Q: What does PET-OMat-S (machine-learned potential) give for VIr2NbO8 in Pm?
A: The volume is 11.3 Å³ per atom.

Task: estimate the r2SCAN result for NaAg₂ in Fd3̄m, cubic.
Answer: volume 20.7 Å³ per atom
In experiments on it, the volume is 20.72 Å³/atom (diffraction).

Q: What does PET-MAD-S 1.6 (machine-learned potential) give for CdZnSSe in P3m1?
A: The volume is 24.0 Å³ per atom.

Q: What does LDA give for Sn₃Si₇ in R3m, rhombohedral (under biaxial strain of -0.8% in the (0001) plane)?
A: The volume is 23.0 Å³ per atom.

Q: What does PBEsol give for Hg₂SSe in P3m1, trigonal (under biaxial strain of -1.2% in the (0001) plane)?
A: The volume is 26.9 Å³ per atom.

Q: What does MACE-MPA-0 (machine-learned potential) give for layered LiTiO2 in R-3m?
A: The volume is 9.4 Å³ per atom.

Task: estimate the EAM (force field) result for TiTaCo₆ in P4/mmm, tetragonal (uniaxially strained by +1.5% along [100]).
Answer: volume 12.5 Å³ per atom

Task: estimate the RPBE result for rock-salt MgS.
Answer: volume 18.3 Å³ per atom
In the lab, it shows a volume of 17.61 Å³/atom (diffraction).

Task: estimate the MACE-MPA-0 (machine-learned potential) result for TaSi₅C₆ in P3m1, trigonal.
Answer: volume 11.2 Å³ per atom

Task: estimate the SevenNet-0 (machine-learned potential) result for TiTaW₂Mo₄ in R3̄m, rhombohedral (under biaxial strain of -1% in the (0001) plane).
Answer: volume 16.1 Å³ per atom

Task: estimate the PBE result for YTiZr₂ in P3m1, trigonal (under biaxial strain of -1% in the (0001) plane).
Answer: volume 23.4 Å³ per atom

Task: estimate the PBEsol result for ZrHfCN in R3m.
Answer: volume 12.0 Å³ per atom